Calculated properties

## ilmenite-type LiNbO3 [R-3]
PBE results
calculated band gap: 3.95 eV
experimental value: LiNbO3 (trigonal, R3c): band gap 4.0 eV

## monoclinic Sn$_3$GeSi$_2$N$_8$ [Pm], +1% uniaxial strain along [001]
HSE06@PBE results
calculated band gap: 2.23 eV

## orthorhombic Ta$_2$NbN$_3$ (tantalum niobium nitride) [Pmm2], +1% uniaxial strain along [010]
PBEsol results
calculated band gap: 0.00 eV

## hexagonal InAlO$_3$ (indium aluminum oxide) [P6$_3$/mmc]
HSE06 results
calculated band gap: 4.02 eV

## hexagonal HfZr$_3$ intermetallic [P6$_3$/mmc], -0.8% biaxial strain in the (0001) plane
PBEsol results
calculated band gap: 0.00 eV

## zinc-blende SiC
GW (G0W0 from PBE) results
calculated band gap: 2.16 eV
experimental value: band gap 2.4 eV (3C, 300 K)

## hexagonal ZnSnS$_2$ (zinc tin sulfide) [P$\bar{6}$m2]
rev-vdW-DF2 results
calculated band gap: 0.51 eV

## In3SbBi2 [Pmm2], +2% biaxial strain in the (001) plane
PBE+D3 results
calculated band gap: 0.00 eV

## trigonal Ca$_3$Zn$_2$CdS$_3$Se$_3$ [P31m]
HSE06@PBE results
calculated band gap: 2.42 eV

## monoclinic Ta$_2$WMoS$_8$ (tantalum tungsten molybdenum sulfide) [Cm], +1.6% biaxial strain in the (001) plane
rev-vdW-DF2 results
calculated band gap: 0.00 eV

## monoclinic AgFeGa$_4$Se$_8$ (silver iron gallium selenide) [C2], +4.5% shear strain between [010] and [100]
PBE results
calculated band gap: 0.00 eV

## cubic GeSi$_7$ [P$\bar{4}$3m]
GW (G0W0 from PBE) results
calculated band gap: 0.87 eV

## Ruddlesden-Popper Sr$_2$TiO$_4$
GW (G0W0 from PBE) results
calculated band gap: 3.86 eV
experimental value: band gap 3.25 eV (powder, photoelectrochemical photocurrent spectrum)

## O3-NaRhO$_2$, +3% biaxial strain in the (0001) plane, other dimensions held
HSE06@PBE results
calculated band gap: 2.72 eV
experimental value: unstrained NaRhO2 (R-3m): band gap 1.8 eV (298 K, UV-vis diffuse reflectance)

## orthorhombic Pb$_2$ZrTiO$_6$ (lead zirconium titanium oxide) [Pmm2]
PBE+U results
calculated band gap: 2.46 eV

## rutile GeO$_2$ [P4$_2$/mnm], at 6 GPa
vdW-DF-cx results
calculated band gap: 1.15 eV
experimental value: GeO2 (rutile, P42/mnm) at ambient pressure: band gap 4.68 eV (10 K, optical absorption)